First-principles data

chalcopyrite As2GeZn (space group I-42d) by DFT-LDA => energy of formation -0.13 eV per atom [experiment: formation enthalpy -73.2 kJ/mol]
C2CeNi (space group Amm2) by BEEF-vdW => energy of formation -0.23 eV per atom
tetragonal CdP2 by PBE0 => energy of formation -0.20 eV per atom
CdGe2Na2Se6 (space group Cc) by HSE06+D3 => energy of formation -0.69 eV per atom
orthoferrite FeO3Yb (space group Pnma) by revPBE => energy of formation -1.97 eV per atom
S3Zr (space group P2_1/m) by DFT (PBE) => energy of formation -1.24 eV per atom [experiment: formation enthalpy -619.8 kJ/mol (powder, assessed value from Chemical Thermodynamics of Zirconium)]
AuHf (space group P4/nmm) by SCAN => energy of formation -0.70 eV per atom
Nb5Si3 (space group I4/mcm) by r²SCAN0 => energy of formation -0.89 eV per atom [experiment: formation enthalpy -108 kcal/mol (298 K)]
CsCl-type AuCs by HSE06, corrected for spin-orbit coupling => energy of formation -0.20 eV per atom
Cl3Y (space group C2/m) by PET-OMat (a learned potential that was trained on PBE), at its own relaxed structure and not DFT's => energy of formation -2.30 eV per atom [experiment: formation enthalpy -1000 kJ/mol (298 K, evaluated from experimental literature data)]
ClH4N (space group P-43m) by r²SCAN+D4 => energy of formation -0.69 eV per atom [experiment: ClH4N (sal ammoniac, Pm-3m): formation enthalpy -75.15 kcal/mol]
AgCs2F4 (space group Cmce) by vdW-DF-cx => energy of formation -2.18 eV per atom
CuRb2S4V (space group Fddd) by HSEsol => energy of formation -1.15 eV per atom
KBO2 (space group R-3c) by r²SCANh => energy of formation -2.48 eV per atom [experiment: formation enthalpy -994.96 kJ/mol (298 K)]
rock-salt BaTe (space group Fm-3m) by optB88-vdW => energy of formation -1.91 eV per atom [experiment: formation enthalpy -269.6 kJ/mol]
Ba3Cs2O14P4 (space group P2_12_12_1) by vdW-DF-cx => energy of formation -2.72 eV per atom